N7TiZr6 (space group R-3m, rhombohedral) was studied in PBE, where its calculated band gap equals 0.00 eV.
Within rVV10, Mo3Te8W (space group P-6m2, hexagonal) (-3% [11-20] uniaxial strain, lateral dimensions fixed) is found to have a calculated band gap of 0.64 eV.
Experimentally, Ba2BiO6Ta (R-3) has a band gap of 3.2 eV (film, 40 nm, optical absorption). Within LDA, Ba2BiO6Ta (space group I4/m, tetragonal) is found to have a calculated band gap of 2.57 eV.
GeO4Zr (space group Cmmm, orthorhombic) was studied in GW (G0W0 from PBE), where its calculated band gap equals 2.96 eV.
Within PBE, a 2D sheet of Hf2SSe4Te3Zr2 (-2% uniaxial strain along the shortest lattice vector) is found to have a calculated band gap of 0.00 eV.
Measurements on unstrained AgCl (Fm-3m) find a band gap of 3.25 eV. rocksalt AgCl (biaxially strained by -3% in the (111) plane) was studied in PBE+D3(BJ), where its calculated band gap equals 1.05 eV.
When AsLiSe2 (Cc) is measured, the band gap is 1.11 eV (powder). Within HSE06@PBE, β-AsLiSe2 is found to have a calculated band gap of 0.74 eV.
GaInPSb (space group P3m1, trigonal) (biaxially strained by +1% in the (0001) plane) was studied in r²SCAN+D3(BJ), where its calculated band gap equals 0.00 eV.
In experiments on INa (Fm-3m) at ambient pressure, the band gap is 5.89 eV. INa (space group Fm-3m, cubic) (at 2 GPa) was studied in HSE06, where its calculated band gap equals 5.00 eV.
When ZnS0.5Te0.5 (alloy) is measured, the band gap is 2.36 eV. STeZn2 (space group P-4m2, tetragonal) was studied in HSE06@PBE, where its calculated band gap equals 1.74 eV.
Within rSCAN, HfZrO4 (space group I-4m2) is found to have a calculated band gap of 4.64 eV.
HfO8Sn3 (space group R-3, rhombohedral) was studied in HSE06@PBE, where its calculated band gap equals 3.32 eV.
Within PBE, Al7Cu (space group P-6m2, hexagonal) is found to have a calculated band gap of 0.00 eV.
O8Si3W (space group C2, monoclinic) was studied in r2SCAN, where its calculated band gap equals 1.84 eV.
Within GFN1-xTB (tight binding), C3Ge3NbSi5 (space group P3m1, trigonal) (biaxially strained by +2.4% in the (0001) plane) is found to have a calculated band gap of 0.00 eV.
GeO8SiSn2 (space group Cmm2, orthorhombic) was studied in PBE0, where its calculated band gap equals 4.09 eV.
Within LDA, Co6Ge6Ti (space group P6/mmm, hexagonal) (biaxially strained by +1% in the (11-20) plane) is found to have a calculated band gap of 0.00 eV.
LaO4Ta (space group P-4m2, tetragonal) was studied in HSE06, where its calculated band gap equals 3.52 eV.
Measurements on Ni (phase not stated) at ambient pressure find a band gap of 0 eV (a metal, no gap). Within LDA, bcc Ni (at 2.5 GPa) is found to have a calculated band gap of 0.00 eV.
Within GW (G0W0 from PBE), H4Li3Na (space group Pmmm, orthorhombic) (biaxially strained by +0.75% in the (100) plane) is found to have a calculated band gap of 5.24 eV.
Within HSE06@PBE, InGa3Se3S (space group P3m1) is found to have a calculated band gap of 1.41 eV.
Within PBE, GeNi4Si (space group P-6m2, hexagonal) (at 3 GPa) is found to have a calculated band gap of 0.00 eV.
CdZnSn2O6 (space group R3) (+1.5% biaxial strain in the (10-10) plane, other dimensions held) was studied in PBE0@PBE, where its calculated band gap equals 3.64 eV.
Ni3Ag3Sn2 (space group Pmm2) (on the lattice of Ni3Pd3Sn2) was studied in PBE, where its calculated band gap equals 0.00 eV.
Within PBEsol, InN4Sc2Y (space group I4/mmm, tetragonal) is found to have a calculated band gap of 0.64 eV.
Measurements on HfO4Si (amorphous) find a band gap of 6.0 eV. Within HSE03, HfO4Si (space group Cmmm, orthorhombic) is found to have a calculated band gap of 3.20 eV.
Hf2N2S (space group P63/mmc) (-4.5% biaxial strain in the (0001) plane, other dimensions held) was studied in PBEsol, where its calculated band gap equals 0.84 eV.
Within LDA, Al2GaInO6 (space group Cm, monoclinic) (under uniaxial strain of +1.5% in the [001] direction) is found to have a calculated band gap of 2.73 eV.
Within B3LYP, Na2TaNbO6 (space group P4/mmm) is found to have a calculated band gap of 3.23 eV.
In2BrI (space group Cm) (+1% biaxial strain in the (001) plane) was studied in HSE06@PBE, where its calculated band gap equals 0.89 eV.
Al2As5B2In4Sb3 (space group Pm, monoclinic) was studied in HSE06 (remark: doubtful: the step to a band edge, which was taken from another method's bands, may not hold here), where its calculated band gap equals 0.20 eV.
Within HSEsol, FeSnF4 (space group Cmmm) is found to have a calculated band gap of 2.65 eV.